DFT results

With DFT-PBE, we obtain for PtCuAl3 (P3m1) (+2% biaxial strain in the (0001) plane) a volume per atom of 16.3 Å³ per atom. With CHGNet 0.3.0 (machine-learned potential), we obtain for Ge3SiO8 (C2/m) a volume per atom of 9.3 Å³ per atom. Calculations on orthorhombic BaH2 with DFT-PBEsol yield a volume per atom of 17.5 Å³ per atom. Measurements on it find a volume of 18.54 Å³/atom (diffraction). Calculations on FeLa2BiO6 (R-3) with DFT-PBEsol yield a volume per atom of 14.3 Å³ per atom.